Simulation summary

As measured, PrB6 (Pm-3m) has a = 4.121 Å (CaB6 type). cubic PrB₆ in Pm-3m was studied in PBE+D3, where its lattice constant a equals 4.116 Å.
Experimentally, Fe2TiO4 (ulvöspinel, Fd-3m) has a saturation moment per atom of 0.029 μB (in a saturating field, approximate; weak net moment of a nominal antiferromagnet). Within rev-vdW-DF2, orthorhombic Fe₂TiO₄ in Imma is found to have a net magnetic moment of 0.03 μB per atom.
When RhSn2 (I4/mcm) is measured, the volume is 19.25 Å³/atom (diffraction). tetragonal RhSn₂ in I4/mcm was studied in DFT-HSE06, where its volume equals 19.5 Å³ per atom.
Within SCAN, spinel MnCr₂S₄ is found to have a computed band gap of 1.01 eV.